{"compound": "Sr", "space_group": "Im-3m", "method": "vdW-DF2", "bulk modulus [GPa]": 17, "lab value": "Sr (Fm-3m): bulk modulus = 12 GPa"}
{"compound": "FePtO3", "space_group": "R-3", "method": "MACE-MPA-0 (machine-learned potential)", "remark": "not the ground state", "bulk modulus [GPa]": 169}
{"compound": "Cu5Ni2Al", "space_group": "C2/m", "method": "MACE-MPA-0 (machine-learned potential)", "bulk modulus [GPa]": 143}
{"compound": "LiH", "space_group": "Fm-3m", "method": "PBEsol", "bulk modulus [GPa]": 37, "lab value": "bulk modulus = 34.8 GPa (polycrystal, 298 K, isothermal, 7Li isotope, Born-Mayer fit, static compression)"}
{"compound": "In5AgAuCo5", "space_group": "Cm", "method": "SevenNet-l3i5 (machine-learned potential)", "bulk modulus [GPa]": 97}
{"compound": "Ni2ZnBr6", "space_group": "P-31m", "method": "rVV10", "bulk modulus [GPa]": 28}
{"compound": "Al5NPAs3", "space_group": "Imm2", "method": "GFN1-xTB (tight binding)", "bulk modulus [GPa]": 71}
{"compound": "PdNa2Cl6", "space_group": "R-3", "method": "vdW-DF-cx", "bulk modulus [GPa]": 20}